Computed values

Li₃Sb (Fm3̄m), under biaxial strain of +3% in the (001) plane | r²SCAN | calculated smallest valence-to-conduction band gap at the same k-point: 2.931 eV; vs lab value: Li3Sb (Fm-3m): smallest direct gap 3.1 eV (film, optical)
KMgPCl6 (P312) | r²SCAN | me*: 1.69 m0